Within HSE06 hybrid DFT, Y4Fe4B3C (I4mm) is found to have a calculated band gap of 0.00 eV.

InAl2N3 (Cmc21) was studied in MGGAC, where its calculated band gap equals 3.06 eV.

In3GaP2Sb2 (Cm, monoclinic) (at 1 GPa) was studied in HSEsol, where its calculated band gap equals 0.32 eV.

Ga2PSb (R3m, rhombohedral) (+2.4% biaxial strain in the (0001) plane) was studied in revPBE0+SOC, where its calculated band gap equals 0.58 eV.

MnCdSe2 (R-3m) was studied in optPBE-vdW, where its calculated band gap equals 0.00 eV.

MgCdSTe (R3m, rhombohedral) was studied in mTASK, where its calculated band gap equals 2.96 eV.

Within revTPSS, SrAgP (P63/mmc, hexagonal) (on the lattice of BaAgP) is found to have a calculated band gap of 0.00 eV.

La4N2Se3 (C2/c) was studied in HSE06 hybrid DFT, where its calculated band gap equals 2.40 eV.

Within r2SCAN+rVV10, NaIrSe2 (R-3m, rhombohedral) is found to have a calculated band gap of 1.03 eV.

Sn2InN (R3m) was studied in HSE06 hybrid DFT, where its calculated band gap equals 0.00 eV.

YClBr2 (C2/m, monoclinic) was studied in HSE06+D3, where its calculated band gap equals 5.28 eV.

Within HSEsol, TaRu5Si4 (P4/mmm) is found to have a calculated band gap of 0.00 eV.

Ti3Ta2NbFe3Ru3 (Cmm2, orthorhombic) was studied in r2SCAN+rVV10, where its calculated band gap equals 0.00 eV.

Within PBEsol+U+D3(BJ)-ATM, CaPr2S3 (P-3m1) is found to have a calculated band gap of 0.00 eV.

Gd3AlC (Pm-3m, cubic) (-3.6% biaxial strain in the (001) plane, other dimensions held) was studied in HSE06 hybrid DFT, where its calculated band gap equals 0.00 eV.

ZrS2 (Cmc21, orthorhombic) was studied in HSE06+D3(BJ), where its calculated band gap equals 1.49 eV. When ZrS2 (phase not stated) is measured, the band gap is 1.68 eV (single crystal, 298 K, indirect, E perpendicular to c, optical transmission).

Within optPBE-vdW, TaPt5 (P2/m, monoclinic) is found to have a calculated band gap of 0.00 eV.

Within HSE06 hybrid DFT, CaAl2ZrO6 (R3, rhombohedral) is found to have a calculated band gap of 6.05 eV.

Within PBE0, TiPd2O6 (P-31m, trigonal) is found to have a calculated band gap of 2.88 eV.

CaHfF6 (C2/m) was studied in HSE06 hybrid DFT, where its calculated band gap equals 9.50 eV.

Within rev-vdW-DF2, Ni6AlAs (P4/mmm, tetragonal) is found to have a calculated band gap of 0.00 eV.

Within HSE06 hybrid DFT, PbRu2O6 (P-31m, trigonal) (on the lattice of PbMn2O6) is found to have a calculated band gap of 0.00 eV.

A7 Sb (+3% biaxial strain in the (10-10) plane, other dimensions held) was studied in HSE06 hybrid DFT, where its calculated band gap equals 0.00 eV. Experiment gives unstrained Sb (amorphous) a band gap of 0.1 eV.

Within HSE06 hybrid DFT, Cu2InScSe3S (P1, triclinic) (on the lattice of Cu2InAlSe3S) is found to have a calculated band gap of 2.15 eV.

SnSi7 (R3, rhombohedral) was studied in sX-LDA, where its calculated band gap equals 0.00 eV.

C2H6Zn (P21/c, monoclinic) (at 1.5 GPa) was studied in DFT-LDA, where its calculated band gap equals 4.04 eV.

Mg2SeTe (R-3m, rhombohedral) (+1% uniaxial strain along [1-100]) was studied in GGA-PBEsol, where its calculated band gap equals 0.44 eV.

Within WC, GaN (+1% biaxial strain in the (10-10) plane) is found to have a calculated band gap of 1.68 eV. In experiments on unstrained GaN (wurtzite, P63mc), the band gap is 3.4 eV (optical).

CdO (Fm-3m) (+0.8% biaxial strain in the (001) plane) was studied in HSE06 hybrid DFT, where its calculated band gap equals 0.83 eV. As measured, unstrained CdO (Fm-3m) has an optical gap of 2.1 eV (mostly optical gaps, may exceed electronic gap).

PbS (P21/m) (at 1.5 GPa) was studied in HSE06 hybrid DFT, where its calculated band gap equals 1.15 eV. Experiment gives PbS (Fm-3m) at ambient pressure a band gap of 0.41 eV (direct).

Within HSE06 hybrid DFT, LaYGaGe (C2, monoclinic) is found to have a calculated band gap of 0.00 eV.

Cs2SiP2 (Ibam, orthorhombic) was studied in evGW@r2SCAN, where its calculated band gap equals 2.82 eV.